Computed values

In3Ag5O4 (space group C2/m) was studied in PBE, where its density equals 6.430 g cm⁻³, its mean nearest-neighbour distance equals 2.151 Å, its unit-cell edge length a equals 8.070 Å, its b-axis lattice constant equals 6.360 Å, its unit-cell parameter c equals 9.628 Å and its β (conventional cell) equals 97.82 deg. Within PBE, Zn4Bi2S (space group P4/mmm) is found to have a density of 6.665 g cm⁻³, a mean nearest-neighbour distance of 2.783 Å, a unit-cell edge length a of 5.651 Å, a unit-cell parameter c of 5.552 Å and a ⟨d⟩ from the Bi site to its 6 NNs of 2.809 Å. Within PBEsol, SnGe3Si2As8 (space group Pm) is found to have a density of 4.834 g cm⁻³, a mean nearest-neighbour distance of 2.428 Å, a unit-cell edge length a of 10.15 Å, a b-axis lattice constant of 3.743 Å, a unit-cell parameter c of 10.27 Å and a β (conventional cell) of 119.2 deg. Within PBEsol, AuScSe2 (space group P3m1) is found to have a density of 6.747 g cm⁻³, a mean nearest-neighbour distance of 2.589 Å, a unit-cell edge length a of 4.273 Å, a unit-cell parameter c of 6.225 Å and a ⟨d⟩ from the Sc site to its 4 NNs of 2.624 Å. ordered HgSe0.5Te0.5 (space group P-4m2) was studied in PBEsol, where its density equals 7.947 g cm⁻³, its mean nearest-neighbour distance equals 2.717 Å, its unit-cell edge length a equals 4.486 Å, its unit-cell parameter c equals 6.311 Å and its ⟨d⟩ from the Hg site to its 4 NNs equals 2.743 Å. SiO2 (space group P3121) (at 5 GPa) was studied in PBE, where its density equals 2.788 g cm⁻³, its mean nearest-neighbour distance equals 1.620 Å and its min. NN distance for Si equals 1.620 Å. In experiments on SiO2 (β-quartz (low-temperature form, trigonal), P3121) at ambient pressure, the density is 2.65 g/cm³ (293 K). ordered SnSe1.2Te0.8 (space group P3m1) was studied in rev-vdW-DF2, where its density equals 6.170 g cm⁻³, its mean nearest-neighbour distance equals 2.839 Å, its unit-cell edge length a equals 3.956 Å, its unit-cell parameter c equals 31.34 Å and its ⟨d⟩ from the Sn site to its 6 NNs equals 2.854 Å. Within PBEsol, B4Al2Sb2PN3 (space group Pm) is found to have a density of 4.235 g cm⁻³, a mean nearest-neighbour distance of 1.771 Å, a unit-cell edge length a of 6.494 Å, a b-axis lattice constant of 2.865 Å, a unit-cell parameter c of 8.805 Å and a β (conventional cell) of 98.01 deg. Within PBEsol, AlGa2N3 (space group I-4m2) is found to have a density of 5.215 g cm⁻³, a mean nearest-neighbour distance of 1.921 Å, a unit-cell edge length a of 3.155 Å, a unit-cell parameter c of 13.34 Å and a ⟨d⟩ from the N site to its 4 NNs of 1.930 Å. lithium fluoride (space group Pm-3m) (6 GPa) was studied in PBEsol, where its density equals 2.879 g cm⁻³, its mean nearest-neighbour distance equals 2.134 Å and its min. NN distance for Li equals 2.134 Å. When LiF (cubic, Fm-3m) at ambient pressure is measured, the density is 2.64 g/cm³ (298 K). Within PBEsol, HfTa2Nb2C5 (space group P-1) (P-1 ordering) is found to have a density of 11.66 g cm⁻³, a mean nearest-neighbour distance of 2.217 Å, a unit-cell edge length a of 5.479 Å, a b-axis lattice constant of 5.481 Å and a unit-cell parameter c of 8.368 Å. ordered Sc0.5In0.5N (space group P3m1) was studied in PBEsol, where its density equals 5.273 g cm⁻³, its mean nearest-neighbour distance equals 2.111 Å, its unit-cell edge length a equals 3.535 Å, its unit-cell parameter c equals 5.463 Å and its ⟨d⟩ from the In site to its 4 NNs equals 2.157 Å. aluminum phosphate (space group P2_1) was studied in PBEsol, where its density equals 2.122 g cm⁻³, its mean nearest-neighbour distance equals 1.563 Å, its unit-cell edge length a equals 5.063 Å, its b-axis lattice constant equals 8.437 Å, its unit-cell parameter c equals 5.133 Å and its β (conventional cell) equals 119.5 deg. In the lab, AlPO4 (berlinite, P3121) shows a density of 2.64 g/cm³. goethite (HFeO2) (space group Pnma) (magnetic moments reversed on every other (010) plane) was studied in PBE, where its density equals 4.198 g cm⁻³ and its mean nearest-neighbour distance equals 1.433 Å. Experiment gives HFeO2 (goethite, Pnma) a density of 4.28 g/cm³ (natural mineral, given as specific gravity). Within PBE, La2MnFeO6 (space group P4/mmm) is found to have a density of 6.882 g cm⁻³, a mean nearest-neighbour distance of 2.091 Å, a unit-cell edge length a of 3.871 Å, a unit-cell parameter c of 7.803 Å and a ⟨d⟩ from the Mn site to its 6 NNs of 1.932 Å. Within PBE, ε-iron monosilicide (+0.8% strain applied along the [001] axis) is found to have a density of 6.311 g cm⁻³, a mean nearest-neighbour distance of 2.279 Å, a shortest Fe–neighbor distance in the first coordination shell of 2.279 Å, a distance from iron to the furthest atom in its first coordination sphere of 2.738 Å and an average Poisson strain of -0.206 %. Experiment gives unstrained FeSi (P213) a density of 6.1 g/cm³. Mg4HfSiO8 (space group F-43m) was studied in PBEsol, where its density equals 4.891 g cm⁻³, its mean nearest-neighbour distance equals 1.870 Å, its unit-cell edge length a equals 8.370 Å and its ⟨d⟩ from the Hf site to its 4 NNs equals 1.931 Å. Within r2SCAN, antifluorite Na2Se (space group Fm-3m) is found to have a density of 2.675 g cm⁻³, a mean nearest-neighbour distance of 2.932 Å, a unit-cell edge length a of 6.770 Å and a ⟨d⟩ from the Na site to its 4 NNs of 2.932 Å. In experiments on it, the density is 2.62 g/cm³ (298 K) and a = 6.809 Å (diffraction). ordered MoS1.25Se0.75 (space group Pm) (ordered Pm structure with 35% unlike-atom pairs) was studied in PBE+D3(BJ), where its density equals 5.957 g cm⁻³, its mean nearest-neighbour distance equals 2.431 Å, its unit-cell edge length a equals 5.530 Å, its b-axis lattice constant equals 3.194 Å, its unit-cell parameter c equals 12.33 Å and its β (conventional cell) equals 90.01 deg. CdZnSe2 (space group P3m1) was studied in PBEsol, where its density equals 5.537 g cm⁻³, its mean nearest-neighbour distance equals 2.512 Å, its unit-cell edge length a equals 4.123 Å, its unit-cell parameter c equals 20.52 Å and its ⟨d⟩ from the Se site to its 4 NNs equals 2.541 Å. ordered Li2HgSi0.5Ge0.5O4 (space group Pm) was studied in PBEsol, where its density equals 5.920 g cm⁻³, its mean nearest-neighbour distance equals 1.830 Å, its unit-cell edge length a equals 5.177 Å, its b-axis lattice constant equals 6.599 Å, its unit-cell parameter c equals 5.400 Å and its β (conventional cell) equals 90.08 deg. Al4NAs3 (space group Pmm2) was studied in PBEsol, where its density equals 3.794 g cm⁻³, its mean nearest-neighbour distance equals 2.185 Å, its unit-cell edge length a equals 3.769 Å, its b-axis lattice constant equals 7.699 Å, its unit-cell parameter c equals 5.230 Å and its ⟨d⟩ from the N site to its 4 NNs equals 2.010 Å. Ge3C (space group R3m) was studied in PBE, where its density equals 5.334 g cm⁻³, its mean nearest-neighbour distance equals 2.149 Å, its unit-cell edge length a equals 3.666 Å, its unit-cell parameter c equals 18.45 Å and its ⟨d⟩ from the C site to its 4 NNs equals 2.150 Å. Na3As (space group Fm-3m) (-0.5% uniaxial strain along [110]) was studied in PBEsol, where its density equals 2.706 g cm⁻³, its mean nearest-neighbour distance equals 3.058 Å, its shortest As–neighbor distance in the first coordination shell equals 3.057 Å, its distance from arsenic to the furthest atom in its first coordination sphere equals 3.065 Å and its average Poisson strain equals 0.161 %. As measured, unstrained Na3As (P63/mmc) has a density of 2.36 g/cm³. Within LDA, PbAl7 (space group R-3m) is found to have a density of 4.527 g cm⁻³, a mean nearest-neighbour distance of 2.807 Å, a unit-cell edge length a of 2.995 Å, a unit-cell parameter c of 56.09 Å and a ⟨d⟩ from the Pb site to its 12 NNs of 3.150 Å. Within PBE, Ga2NP (space group P3m1) is found to have a density of 4.742 g cm⁻³, a mean nearest-neighbour distance of 2.090 Å, a unit-cell edge length a of 3.554 Å, a unit-cell parameter c of 5.903 Å and an average distance from the Ga site to its first coordination shell of 2.089 Å. alpha-Cs3Sb2Cl9 (space group P-3m1) was studied in PBE, where its density equals 3.183 g cm⁻³, its mean nearest-neighbour distance equals 2.877 Å, its unit-cell edge length a equals 7.810 Å, its unit-cell parameter c equals 9.494 Å and its average distance from the Cl site to its first coordination shell equals 2.681 Å. In the lab, it shows a = 7.633, c = 9.345 Å. Within PBEsol, Cr2AlVSe6 (space group R3) is found to have a density of 5.594 g cm⁻³, a mean nearest-neighbour distance of 2.501 Å, a unit-cell edge length a of 6.282 Å, a unit-cell parameter c of 17.08 Å and a ⟨d⟩ from the V site to its 8 NNs of 2.631 Å. Within r2SCAN, Ta2Si3C2Ge3 (space group R3m) is found to have a density of 7.166 g cm⁻³, a mean nearest-neighbour distance of 2.168 Å, a unit-cell edge length a of 3.209 Å, a unit-cell parameter c of 53.64 Å and an average distance from the Ta site to its first coordination shell of 2.415 Å. zinc germanium nitride (space group P2_1/c) was studied in PBE, where its density equals 5.566 g cm⁻³, its mean nearest-neighbour distance equals 1.910 Å, its unit-cell edge length a equals 5.555 Å, its b-axis lattice constant equals 6.453 Å, its unit-cell parameter c equals 5.529 Å and its β (conventional cell) equals 91.29 deg. Within PBE, Zn6AlSn (space group R-3m) is found to have a density of 6.172 g cm⁻³, a mean nearest-neighbour distance of 2.666 Å, a unit-cell edge length a of 4.320 Å, a unit-cell parameter c of 26.86 Å and a ⟨d⟩ from the Sn site to its 8 NNs of 2.946 Å. Within PBE, ScNbFe4 (space group F-43m) is found to have a density of 7.352 g cm⁻³, a mean nearest-neighbour distance of 2.572 Å, a unit-cell edge length a of 6.885 Å and a ⟨d⟩ from the Sc site to its 16 NNs of 2.886 Å.